First-principles data

| formula | symmetry | lab value | theory | volume per atom [Å^3/atom] |
|---|---|---|---|---|
| hexagonal ZrAgIn | No. 187 | - | DFT (r2SCAN) | 21 |
| tetragonal Ti₉S₂ | No. 141 | - | DFT (r2SCAN) | 16 |
| TlPuV2O8 | C2/m | - | DFT (r2SCAN) | 18 |
| SrNpIrO6 | P-31c | - | r²SCAN+U | 15 |
| tetragonal Ti₂CoIr | No. 123 | - | DFT (r2SCAN) | 14 |
| orthorhombic RbTlMoS₄ | No. 63 | - | r²SCAN+rVV10 | 31 |
| tetragonal NaAg₂Cd₄ | No. 139 | - | DFT (r2SCAN) | 21 |
| monoclinic NiTi₂O₂(PO₄)₂ | No. 14 | - | r²SCAN+U | 12 |
| orthorhombic CrFeAs₂ | No. 58 | - | DFT (r2SCAN) | 16 |
| tetragonal Zr₂CoRu | No. 123 | - | DFT (r2SCAN) | 17 |
| tetragonal Ba₂Ca₄N | No. 139 | - | DFT (r2SCAN) | 42 |
| rhombohedral Y₈NSe₄S₃ | No. 166 | - | DFT (r2SCAN) | 22 |
| trigonal Ta₃W₂Mo₄ | No. 164 | - | DFT (r2SCAN) | 16 |
| Mg14ZnBi | P-6m2 | - | DFT (r2SCAN) | 22 |
| trigonal CaUTaO₆ | No. 163 | - | r²SCAN+U | 14 |
| RbAuF4 | I4/mcm | volume = 18.86 Å³/atom (diffraction) | DFT (r2SCAN) | 19 |
| orthorhombic K₆Sn₃As₅ | No. 59 | volume = 31.00 Å³/atom (diffraction) | r²SCAN+rVV10 | 31 |
| ZrTiN2 | I41/amd | - | DFT (r2SCAN) | 11 |
| monoclinic C₃H₉AlCl₂OSi | No. 14 | volume = 13.44 Å³/atom (176 K, diffraction) | r²SCAN+rVV10 | 13 |
| DyCoSi2 | Cmcm | volume = 15.94 Å³/atom (diffraction) | DFT (r2SCAN) | 16 |
| monoclinic Ca₂PtIrO₆ | No. 12 | - | DFT (r2SCAN) | 11 |
| tetragonal MgHf₂Mo | No. 123 | - | DFT (r2SCAN) | 20 |
| monoclinic LuY₃S₄ | No. 12 | - | DFT (r2SCAN) | 21 |
| monoclinic Cs₇Fe₂O₈ | No. 14 | - | r²SCAN+U | 23 |